CdNa (Pmmn, No. 59); PBE+D3; density of states within about 0.2 eV of the Fermi level: 0.389 states/eV per atom
Ca2BiCl (P3m1); HSE06@PBE; theoretical smallest direct gap: 1.475 eV
lonsdaleite Ge; PET-MAD-S 1.6 (machine-learned potential) (remark: without LO-TO splitting); top optical phonon: 291 cm-1; vs measured: highest zone-centre phonon = 299 cm⁻¹ (4-layer polytype, powder, Raman)
FeCuS2O8 (C2/m, No. 12); GGA-PBEsol; net moment: 0.38 μB/atom